Calculations on tetragonal ordered AgAl0.5Ga0.5Se2 [I-4] with r2SCAN yield a calculated minimum direct band gap of 1.278 eV.
With WC, we obtain for rhombohedral KInCl3 [R3] a calculated minimum direct band gap of 2.089 eV.
Calculations on MgZn3W4S16 [C2] with HSE06 yield a calculated minimum direct band gap of 1.099 eV.
With HSE06+D3, we obtain for orthorhombic CH4N2O [Pnma] (pressure: 2 GPa) (remark: doubtful: two programs disagree under rVV10) a calculated minimum direct band gap of 6.909 eV.
With LDA, we obtain for monoclinic C5H10N2Se2 [C2/c] a calculated minimum direct band gap of 2.493 eV.
Calculations on orthorhombic BaPb5ZrO8 [Immm] with HSE06 yield a calculated minimum direct band gap of 1.725 eV.
With M05-2X, we obtain for triclinic C32H30O8S2 [P-1] (pressure: 0.5 GPa) a calculated minimum direct band gap of 3.306 eV.
With HSE06+D3(BJ), we obtain for C10H8N3O6V [C2] a calculated minimum direct band gap of 4.169 eV.
Calculations on rhombohedral SnS2 (tin disulfide) [R-3m] (pressure: 2 GPa) with B3PW91 yield a calculated minimum direct band gap of 2.844 eV. Measurements on SnS2 (P-3m1) at ambient pressure find a smallest direct gap of 2.88 eV (optical measurement).
Calculations on orthorhombic SO2 (sulfur dioxide) [Ima2] with HSE06 yield a calculated minimum direct band gap of 5.054 eV.
Calculations on orthorhombic B6NP5 [Pmm2] with HSE06 yield a calculated minimum direct band gap of 1.716 eV and an optical transition energy (median) of 7.546 eV.
Calculations on AlIn5Sb6 [P31m] with mBJ yield a calculated minimum direct band gap of 0.570 eV.
Calculations on trigonal ZrTi2Pt3Si3 [P3m1] ((0001) in-plane biaxial strain of +1%) with HLE16 yield a calculated minimum direct band gap of 1.231 eV.
Calculations on orthorhombic H4Hg2N2BrCl [Pmm2] with HSE06 yield a calculated minimum direct band gap of 3.668 eV and an orientationally averaged effective hole mass (harmonic average) of 0.843 mₑ.
With LMBJ, we obtain for rhombohedral PbHfS3 [R3c] a calculated minimum direct band gap of 1.988 eV.
Calculations on rhombohedral ordered LaAl0.5In0.5O3 [R-3] (fixed La2ScAlO6 cell) with HSE06 yield a calculated minimum direct band gap of 6.423 eV and an optical transition energy (median) of 10.67 eV.
With ωB97X, we obtain for orthorhombic CaSc2O4 (calcium scandate) [Pnma] (pressure: 10 GPa) a calculated minimum direct band gap of 10.49 eV.
With N12-SX, we obtain for trigonal Pb5SnSe6 [P-3m1] a calculated minimum direct band gap of 0.685 eV.
With HSE06, we obtain for monoclinic C5Cl8F4N2O [C2/c] a calculated minimum direct band gap of 5.736 eV.
With r2SCAN0, we obtain for monoclinic MgGeS3 [C2/c] a calculated minimum direct band gap of 3.562 eV.
With r2SCAN, we obtain for rhombohedral CaSbO3 [R-3] a calculated minimum direct band gap of 2.408 eV.
Calculations on tetragonal LiAlS2 (lithium aluminum disulfide) [I-42d] with vdW-DF3-opt1 yield a calculated minimum direct band gap of 3.440 eV.
Calculations on tetragonal Y2O2Te (yttrium oxytelluride) [I4/mmm] (+2% biaxial strain in (110), no Poisson relaxation) with DD-PBE0 yield a calculated minimum direct band gap of 3.053 eV.
With HSE06, we obtain for triclinic C19Cr2Fe3O19Sb2 [P-1] (uniaxial strain ∥ [010]: -1%) a calculated minimum direct band gap of 2.813 eV.
With HSE06+D3, we obtain for CTe2 [Pbcn] a calculated minimum direct band gap of 1.616 eV and an orientationally averaged effective hole mass (harmonic average) of 0.497 mₑ.
With r2SCAN, we obtain for chalcopyrite silver aluminum sulfide [I-42d] a calculated minimum direct band gap of 2.518 eV. Experiment gives it a band gap of 3.13 eV (chalcopyrite).
Calculations on triclinic C7H9NO2S [P1] ((100) in-plane biaxial strain of +1.5%) with r2SCAN+D3(BJ) yield a calculated minimum direct band gap of 4.378 eV.
Calculations on triclinic C6H4ClN3 [P-1] (pressure: 1 GPa) with optPBE-vdW yield a calculated minimum direct band gap of 2.767 eV.
With PBE0, we obtain for hexagonal Sr6Ca6SnSi5 [P-6] a calculated minimum direct band gap of 1.029 eV.
With HSE06, we obtain for cubic HfFeCd4 [F-43m] (fixed HfFeZn4 cell) a calculated minimum direct band gap of 0.753 eV.
Calculations on orthorhombic CO2 (carbon dioxide) [Pbcn] with SCAN0 yield a calculated minimum direct band gap of 9.399 eV.
Calculations on PdSe5SF2 [P1] with evGW@r2SCAN yield a calculated minimum direct band gap of 2.324 eV.